SCAN gives FeRbO6I (P312, #149) (under 20 GPa) a maximum site-projected spin moment of 1.636 μB.
MACE-MPA-0+D3(BJ) (machine-learned potential) predicts that ordered In0.25Ga0.75TlSe2 (P3m1, #156) has an E_f of -0.33 eV per atom.
DFT-LDA gives SnGaInZnN4 (Amm2, #38) (Cm atomic arrangement with 50% mixed pairs) (remark: doubtful: it includes the strain energy of another functional's geometry) an E_f of -0.26 eV per atom.
DFT (PBEsol) gives Ni3Pt2Mo3Mn2 (P4/mmm, #123) (-2% equibiaxial strain in (110)) (remark: doubtful: a reported test of magnetic order or of stability may not show what is said of it) a maximum site-projected spin moment of 3.238 μB.
DFT-LDA predicts that Hf5Fe4Al (P4/mmm) has a D(E) averaged from about 0.2 eV below to about 0.2 eV above E_F of 0.618 states/eV per atom, a VRH shear modulus G of 60.26 GPa, a polycrystalline Young's modulus (Hill) of 162.1 GPa, a c11 of 291.2 GPa, a c12 of 91.58 GPa and a c13 of 151.8 GPa.
PET-OMAD-S (machine-learned potential) predicts that CdZnSeTe (Cc) has an E_f of -0.49 eV per atom.
r2SCAN-L gives Hf2MnS4 (C2/m) (remark: doubtful: it includes the strain energy of another functional's geometry) an E_f of -1.49 eV per atom.
DFT (PBEsol) predicts that Cu4AuRh (Pmmm, #47) has a D(E) averaged from about 0.2 eV below to about 0.2 eV above E_F of 0.739 states/eV per atom.
DFT (PBEsol) predicts that Pt6Rh2CoSc3 (C2/m, #12) (-3.6% equibiaxial strain in (001)) has a D(E) averaged from about 0.4 eV below to about 0.4 eV above E_F of 0.818 states/eV per atom, a spin polarization around the Fermi energy of -13.63 %, a maximum site-projected spin moment of 1.156 μB, an energy relative to the unstrained structure of 62.93 meV atom⁻¹ and an avg. in-plane stress (+ = tension) of -20.42 GPa.
MS2 gives SnGeS3 (P-31m) a D(E) averaged from about 0.2 eV below to about 0.2 eV above E_F of 0.442 states/eV per atom.
DFT (PBEsol) gives TiVCr2N4 (Pmmm) (at 6 GPa) a reflectance R at λ = 589 nm of 56.70 %, a refractive index at 589 nm of 2.159, a k at 589 nm of 3.156, a refractive index at 193 nm of 2.297 and a k at 193 nm of 1.918.
DFT (PBEsol) predicts that PbAuSeF (P4/nmm, #129) (in the AgPbSeF lattice) has a Θ_D (elastic) of 181.2 K.
HSE06 hybrid DFT predicts that Sc2Ba2O5 (C2/m, #12) has a calculated E_g^dir of 5.421 eV and a median photon energy of the optical transitions of 9.738 eV.
SCAN+rVV10 gives GaBa2O4 (I4/mmm, #139) a calculated band gap of 0.00 eV.
rev-vdW-DF2 predicts that sulfur dioxide (Aea2, #41) (under 0.5 GPa) has an average volume per atom of 16.6 Å³ per atom. In experiments on SO2 (Aea2) at ambient pressure, the volume is 18.45 Å³/atom (143 K, diffraction).
SCAN+rVV10 gives HfZr3SnO10 (R3m) a calculated band gap of 3.43 eV.
EAM (force field) predicts that NiPt2Ta (I4/mmm, #139) (+1% uniaxial deformation along [001]) (remark: doubtful: it relaxed to a cell whose proportions differ from the given one's by over 8%) has an average volume per atom of 14.5 Å³ per atom.
HLE17 gives C28H22O2S4 (P21/c, #14) an electron effective mass of 3.92 m0.
PET-OMat-S (machine-learned potential) predicts that pyrite-type silica has an average volume per atom of 7.5 Å³ per atom. Experimentally, SiO2 (P3121) has a volume of 12.58 Å³/atom (diffraction).
r2SCAN meta-GGA predicts that IrCoNb2 (Pmn21, #31) has a D(E) averaged from about 0.2 eV below to about 0.2 eV above E_F of 0.545 states/eV per atom.
DFT-LDA predicts that BaKAs (F-43m, #216) (remark: without LO-TO splitting) has an ω_max(Γ) of 136 1/cm.
rev-vdW-DF2 predicts that MoSn2S5Se (P3m1) has a lattice constant a of 3.569 Å, a lattice parameter c of 17.62 Å, a ρ_calc of 4.890 g cm⁻³ and a nearest-neighbor distance averaged over all atoms of 2.546 Å.
DFT (PBEsol) predicts that Ta3N5 (Cmcm) (+1% biaxial strain in the (100) plane, other dimensions held) (remark: doubtful) has a direction-averaged hole mass m_h (harmonic mean) of 0.528 m0.
PET-MAD-S 1.6 (machine-learned potential) gives GaZn2Zr (P63/mmc, #194) a lowest optical-branch frequency at the BZ center (negative for an imaginary mode) of 59.93 1/cm.